Li$_{2}$Si$_{3}$O$_{7}$ [Pbcm] was studied in r2SCAN+rVV10 (remark: without LO-TO splitting), where its highest-frequency Γ mode without LO–TO splitting equals 1267 cm-1.
Sn$_{6}$TaOF$_{15}$ [Cc] was studied in r2SCAN+rVV10 (remark: without LO-TO splitting), where its highest-frequency Γ mode without LO–TO splitting equals 857 cm-1.
Within r2SCAN+rVV10, PdSnS [P2$_{1}$3] (remark: without LO-TO splitting) is found to have a highest-frequency Γ mode without LO–TO splitting of 297 cm-1.
Within DFT (r2SCAN), CaMgZnN$_{2}$ [P$\bar{3}$m1] (remark: without LO-TO splitting) is found to have a highest-frequency Γ mode without LO–TO splitting of 530 cm-1.
NaZrO(BO$_{3}$) [Pnma] was studied in DFT (r2SCAN) (remark: without LO-TO splitting), where its highest-frequency Γ mode without LO–TO splitting equals 1346 cm-1.
Within r2SCAN+rVV10, ZrO(CO$_{3}$) [Amm2] (remark: without LO-TO splitting) is found to have a highest-frequency Γ mode without LO–TO splitting of 1537 cm-1.
Within DFT (r2SCAN), InS [Pnnm] (remark: without LO-TO splitting) is found to have a highest-frequency Γ mode without LO–TO splitting of 338 cm-1. In experiments on it, the highest zone-centre phonon is 317.6 cm⁻¹ (single crystal, 300 K, Raman scattering).
Within DFT (r2SCAN), LuCuSnS$_{3}$ [Cmcm] (remark: without LO-TO splitting) is found to have a highest-frequency Γ mode without LO–TO splitting of 298 cm-1.
BaSrNF [R3m] was studied in DFT (r2SCAN) (remark: without LO-TO splitting), where its highest-frequency Γ mode without LO–TO splitting equals 421 cm-1.
LiNbO3-type ZnTiO3 [R3c] was studied in DFT (r2SCAN) (remark: without LO-TO splitting), where its highest-frequency Γ mode without LO–TO splitting equals 783 cm-1.
Within r2SCAN+rVV10, TeO$_{2}$ [P$\bar{4}$2$_{1}$m] (remark: without LO-TO splitting) is found to have a highest-frequency Γ mode without LO–TO splitting of 787 cm-1. Experiment gives TeO2 (alpha-TeO2 tetragonal, P41212) a highest zone-centre phonon of 784 cm⁻¹ (single crystal, polarized Raman).
Within r2SCAN+rVV10, CdSiP$_{2}$ [Pmc2$_{1}$] (remark: without LO-TO splitting) is found to have a highest-frequency Γ mode without LO–TO splitting of 514 cm-1.
Within r2SCAN+rVV10, MgIn$_{2}$Se$_{4}$ [Imma] (remark: without LO-TO splitting) is found to have a highest-frequency Γ mode without LO–TO splitting of 298 cm-1.
Within DFT (r2SCAN), Na$_{4}$Mg$_{5}$Se$_{5}$Cl$_{4}$ [Pmn2$_{1}$] (remark: without LO-TO splitting) is found to have a highest-frequency Γ mode without LO–TO splitting of 347 cm-1.
Within hybrid DFT (HSE06), CsAuO$_{2}$ [Cmcm] (remark: without LO-TO splitting) is found to have a highest-frequency Γ mode without LO–TO splitting of 626 cm-1.
KBF$_{4}$ [P$\bar{4}$2$_{1}$c] was studied in DFT (r2SCAN) (remark: without LO-TO splitting), where its highest-frequency Γ mode without LO–TO splitting equals 1120 cm-1.